Calculations on a two-dimensional structure of SiTe₃Zn (R3m) (2-layer-thick film) with WC yield a calculated bandgap energy of 0.00 eV. Calculations on GePt₂SiZr₂ (R3m) with DFT (PBE) yield a lattice parameter a of 4.360 angstrom, a lattice parameter c of 21.36 angstrom, a density of 9.535 g/cm³, an average distance from each atom to its closest neighbor of 2.649 angstrom and a shortest interatomic distance of 2.632 angstrom. With PBE+D3, we obtain for Ga3AsSbP (Cm) an electron effective mass m* of 0.06 mₑ. With DFT (PBE), we obtain for neutral O in an interstitial position in GeSi₅W₃ (Fmm2) (27 atoms per supercell) a density of states within about 0.4 eV of the Fermi energy of 0.201 states/eV per atom. Calculations on a neutral Al vacancy (next to 8 Al, 3 Ti and 1 W) in TiWAl6 (C2/m) (24-atom cell) with r2SCAN meta-GGA yield a mean radial displacement of the defect's first coordination shell (positive outward) of -0.039 angstrom and a maximum host-atom displacement Δr_max of 0.152 angstrom. With DFT (PBEsol), we obtain for the (112̄0) surface of L11 CuNi (7.4 Å thin film) a work function of 4.54 eV. Calculations on a neutral Ca-on-Ir antisite in SrCaIr3O8 (R3m) (26-atom cell) with DFT (PBEsol) yield a density of states within about 0.4 eV of the Fermi energy of 0.540 states/eV per atom. With DFT (PBE), we obtain for MnS₂ (Pa3̄) a volume of 14.0 A^3/atom. Calculations on As₂Ga₃P (P3m1) with PBE0@PBE yield a calculated minimum direct band gap of 2.352 eV. With DFT (PBEsol), we obtain for substitutional W on the Sc site (site 2 of 2) in CdInSc₆ (P6̄m2) (1/18 substitution) (remark: doubtful: the average over energy may be far from the value at the Fermi level itself, and can even change the other way) a density of states within about 0.4 eV of the Fermi energy of 1.226 states/eV per atom. With rigid-ion Morse (force field), we obtain for orthorhombic O₃SrZr (Pnma) a volume of 14.0 A^3/atom. When it is measured, the volume is 13.79 Å³/atom (diffraction). Calculations on the (0 0 1) surface of BrNaO₃ (P2₁3) (6.7 Å thin film) with DFT (PBE) yield a calculated minimum direct band gap of 4.470 eV. With SevenNet-0+D3(BJ) (machine-learned potential), we obtain for ordered Ge₀.₅Si₀.₅O₂ (P2₁) a ΔHf of -2.27 eV per atom. Calculations on substitutional Cr on the vanadium site in H₃KV (Pm3̄m) (1/8 substitution) with r2SCAN meta-GGA yield a lattice parameter a of 3.886 angstrom, a mean dopant-site bond length (CN = 6) of 1.938 angstrom and a ΔV/V (per-atom volumes) of 0.052 %. With PBE+D3(BJ), we obtain for SSeSn₂Te₂ (P2/m) a ΔHf of -0.25 eV per atom. Calculations on substitutional Hg on the In site in ordered InSb₀.₇₅As₀.₂₅ (P4̄3m) (1/16 substitution) with DFT (PBE) yield a ΔE_sub of 0.70 eV. Calculations on a two-dimensional structure of FeOCl-type ClHfN (2-layer-thick film) with DFT (PBE) yield an electron affinity (EA) of 3.94 eV. Calculations on the (1 1 0) surface of zinc-blende SeZn (F4̄3m) (16.2 Å thin film) with HSE06 hybrid DFT yield an electron affinity (EA) of 3.72 eV. Measurements on it find an electron affinity of 4.12 eV ((110) face, photoemission ionisation energy minus band gap). With DFT-LDA, we obtain for the (100) surface of WMoN2 (Imm2) (5.7 Å film) a work function of 4.47 eV. Calculations on neutral H in an interstitial position in antifluorite Li₂S (48 atoms per supercell) with optB88-vdW yield a total spin magnetic moment of the cell of 1 μ_B. With PBE+D3(BJ), we obtain for the (010) surface of Sn3GeSi2 (Imm2) (8.6 Å film, hydrogen-capped) an IP of 4.25 eV. Calculations on AsCaCdCl (P6̄m2) with DFT (PBE) yield a lattice parameter a of 4.720 angstrom, a lattice parameter c of 6.095 angstrom, a density of 3.711 g/cm³, an average distance from each atom to its closest neighbor of 2.725 angstrom and an average distance d_avg from As to the 5 nearest atoms of 2.854 angstrom. With PBE+D3(BJ), we obtain for a sheet of BiSbSeTe2 (C2/m) (1 layer) an electron affinity (EA) of 4.36 eV. With DFT (PBE), we obtain for Ga5Sb4As (I-4) a volume of 28.7 A^3/atom. Calculations on PdPtHgTe3 (C2/m) with r2SCAN meta-GGA yield a volume of 25.3 A^3/atom. With SevenNet-l3i5 (machine-learned potential), we obtain for wurtzite SiGe (P63mc) a ΔHf of 0.04 eV per atom. With r²SCAN0, we obtain for a neutral O vacancy defect (next to 1 Zr) in O₆Pb₂TiZr (Pmm2) (30 atoms per supercell) a calculated maximum bandgap in the neighbourhood of the Fermi energy of 2.245 eV and a calculated energy separation between the highest filled and lowest empty states of 2.054 eV. Calculations on the (112̄0) surface of wurtzite AlSb (10.9 Å thin film) with HSE06@PBE yield an IP of 5.28 eV. Experiment gives AlSb (F-43m) an ionisation energy of 5.2 eV. With r2SCAN meta-GGA, we obtain for HfO₁₀ScY₃Zr (Cm) a hole effective mass mh* harmonically averaged over directions of 1.811 mₑ and a ΔE_mix vs. Amm2 Y₄HfZrO₁₀ and Amm2 Sc₄HfZrO₁₀ of 14.90 meV per atom. With HSE06 hybrid DFT, we obtain for Bi4I3Br (Cm) a calculated bandgap energy of 1.16 eV. Calculations on neutral H in an interstitial position in CaI₂ (Pnnm) (24 atoms per supercell) with HSE06 hybrid DFT yield a calculated maximum bandgap in the neighbourhood of the Fermi energy of 2.230 eV, a calculated energy separation between the highest filled and lowest empty states of 2.230 eV, a total spin magnetic moment of the cell of 1 μ_B and a largest local magnetic moment (spin contribution) of 0.255 μ_B. Experiment gives undoped CaI2 (P-3m1) a band gap of 6.0 eV. With DFT (PBEsol), we obtain for the (0 1 0) surface of F₄FeNi (Cmmm) (6.7 Å thin film) a density of states within about 0.2 eV of the Fermi energy of 0.910 states/eV per atom, an electron spin polarization in an energy window around EF of -100 % and a largest local magnetic moment (spin contribution) of 3.801 μ_B.